{"compound": "SnVSe3S", "system": "2D slab, -0.8% biaxial strain in its plane", "method": "DFT-PBEsol", "net magnetic moment μ [μB per atom]": 0.09}
{"compound": "LuVCd", "space_group": "I4mm", "method": "DFT (LDA)", "remark": "not the ground state", "net magnetic moment μ [μB per atom]": 0.94}
{"compound": "V2InAgO6", "space_group": "P4/mmm, No. 123", "method": "rSCAN", "remark": "doubtful", "net magnetic moment μ [μB per atom]": 0.14}
{"compound": "iron(II) chloride", "space_group": "C2/m, No. 12", "system": "on the lattice of CuCl2", "method": "rev-vdW-DF2", "net magnetic moment μ [μB per atom]": 1.33, "measured": "unstrained FeCl2 (R-3m): saturation moment per atom = 1.467 μB (single crystal, in a saturating field, 4.2 K, saturation magnetisation above the metamagnetic transition)"}
{"compound": "lanthanum vanadium trioxide", "space_group": "Pm-3m, No. 221", "system": "at 2 GPa", "method": "DFT-PBE", "remark": "doubtful", "net magnetic moment μ [μB per atom]": 0.40}
{"compound": "PbNdV2O5", "space_group": "P4/mmm", "method": "DFT-PBEsol", "net magnetic moment μ [μB per atom]": 0.49}
{"compound": "RuCoPtCu", "space_group": "P4mm", "method": "DFT-PBEsol", "remark": "doubtful", "net magnetic moment μ [μB per atom]": 0.09}
{"compound": "Ag3MnNi4", "space_group": "I4/mmm, No. 139", "method": "DFT-PBE", "net magnetic moment μ [μB per atom]": 0.66}
{"compound": "cobalt metal", "space_group": "I4/mmm, No. 139", "method": "DFT-PBE", "net magnetic moment μ [μB per atom]": 1.71, "measured": "Co (close-packed): saturation moment per atom = 1.7 μB"}
{"compound": "AlNiAgF6", "space_group": "P321, No. 150", "method": "PBE+U", "net magnetic moment μ [μB per atom]": 0.22}
{"compound": "Cr2Sc5B2C5", "space_group": "Cmmm, No. 65", "method": "DFT-PBE", "net magnetic moment μ [μB per atom]": 0.00}
{"compound": "La2Co3Ge3Si2", "space_group": "Ibam", "method": "DFT-PBE", "net magnetic moment μ [μB per atom]": 0.07}
{"compound": "Sr2TiRuO6", "space_group": "I4/m", "system": "+1% biaxial strain in the (001) plane", "method": "DFT-PBE", "net magnetic moment μ [μB per atom]": 0.20}
{"compound": "rubidium metavanadate", "space_group": "Pbcm, No. 57", "method": "DFT (r2SCAN)", "net magnetic moment μ [μB per atom]": 0.00}
{"compound": "VMnP2", "space_group": "P-3m1, No. 164", "method": "DFT-PBE", "net magnetic moment μ [μB per atom]": 0.31}
{"compound": "Cu2AgNi", "space_group": "R-3m, No. 166", "method": "DFT-PBEsol", "net magnetic moment μ [μB per atom]": 0.04}
{"compound": "MnV2Cu3O6", "space_group": "C2/m, No. 12", "method": "DFT (r2SCAN)", "net magnetic moment μ [μB per atom]": 0.67}
{"compound": "FeAuOS", "space_group": "Cmme, No. 67", "method": "DFT-PBE", "net magnetic moment μ [μB per atom]": 0.00}
{"compound": "SnFe2Si", "space_group": "P-6m2, No. 187", "method": "DFT-PBEsol", "net magnetic moment μ [μB per atom]": 0.70}
{"compound": "TiTlOSe", "space_group": "Pmm2, No. 25", "method": "DFT (r2SCAN)", "net magnetic moment μ [μB per atom]": 0.11}
{"compound": "FeCdO2", "space_group": "P4/mmm, No. 123", "system": "at 3 GPa", "method": "PW91+U", "net magnetic moment μ [μB per atom]": 0.99}
{"compound": "MnMgSSe", "space_group": "Pmm2, No. 25", "system": "on the lattice of MgZnSSe", "method": "DFT (LDA)", "net magnetic moment μ [μB per atom]": 1.25}
{"compound": "Y2MnCoO6", "space_group": "P-6m2", "system": "-1% biaxial strain in the (11-20) plane", "method": "DFT-PBEsol", "remark": "not the ground state; doubtful: the cells may differ in a second way, such as a distortion that only some of them made, so their differences needn't come from the stated change", "net magnetic moment μ [μB per atom]": 0.58}
{"compound": "FeSiO3", "space_group": "C2/c", "system": "spins ferromagnetic", "method": "LDA+U", "net magnetic moment μ [μB per atom]": 0.80}
{"compound": "TlHgGd", "space_group": "P6_3/mmc, No. 194", "method": "DFT-PBE", "net magnetic moment μ [μB per atom]": 2.47}
{"compound": "Ge2VSbS5", "space_group": "P3m1, No. 156", "method": "HSEsol", "net magnetic moment μ [μB per atom]": 0.22}
{"compound": "Mn4AlSiO8", "space_group": "P-1", "method": "PBE+U", "net magnetic moment μ [μB per atom]": 0.07}
{"compound": "RuMnO3", "space_group": "R3c, No. 161", "system": "-2% biaxial strain in the (0001) plane", "method": "RPBE", "net magnetic moment μ [μB per atom]": 0.60}
{"compound": "NiFe", "space_group": "C2/m", "system": "+0.8% uniaxial strain along [001]", "method": "WC", "net magnetic moment μ [μB per atom]": 1.62, "measured": "unstrained Fe0.5Ni0.5 (alloy, Fm-3m): saturation moment per atom = 1.65 μB (magnetisation)"}
{"compound": "FeLaGe", "space_group": "P-62m, No. 189", "system": "on the lattice of ScFeGe", "method": "DFT (r2SCAN)", "net magnetic moment μ [μB per atom]": 0.79}
{"compound": "Cr2OSeI2", "space_group": "Pmm2, No. 25", "method": "r2SCAN+rVV10", "net magnetic moment μ [μB per atom]": 1.00}
{"compound": "NiPtRhRu", "space_group": "Pmmm, No. 47", "method": "DFT-PBEsol", "net magnetic moment μ [μB per atom]": 0.19}